First-principles data

When a neutral Sn vacancy in Cs2SnHgBr6 (Fm-3m) (40-atom cell) is calculated with HSE06, the calculated widest gap near the Fermi level is 0.699 eV and the largest spin moment on one atom is 0.196 μB.
When a sheet of ordered BiSbS1.5Te1.5 (Pm) (N = 2 layers) is calculated with LDA, the electron effective mass is 0.12 m_e.
When a (11-20) film of CuCoS2 (around 12 Å in thickness, indices relative to the ordered structure's axes, outermost Co exchanged for Cd) is calculated with LDA, the work function is 4.97 eV.
We ran r2SCAN+rVV10 on the Ti3FeN(110) surface (Cmcm) (film thickness 5.7 Å) and found that its density of states within about 0.2 eV of the Fermi level is 0.703 states/eV per atom.
When cubic BaSnO3 (Pm-3m) is calculated with HSE06, the volume is 14.0 Å³/atom. In the lab, it shows a volume of 13.87 Å³/atom (diffraction).
We ran PBEsol+DMFT on Ti6IrCo (I4/mmm) and found that its largest lasting moment of a d shell in the paramagnet is 0.579 μB, its largest instantaneous moment of a d shell is 1.672 μB and its mass enhancement of the quasiparticles is 1.416.
We ran AM05 on Hf substituting for Ta (HfTa) (site 1 of 2) in TiTaC (R3m) (substituted fraction x = 1/8) and found that its density of states within about 0.4 eV of the Fermi level is 0.648 states/eV per atom.
When Mn3Fe6SiGe2 (Immm) is calculated with r²SCAN (remark: doubtful: it includes the strain energy of another functional's geometry), the formation energy is 0.03 eV/atom.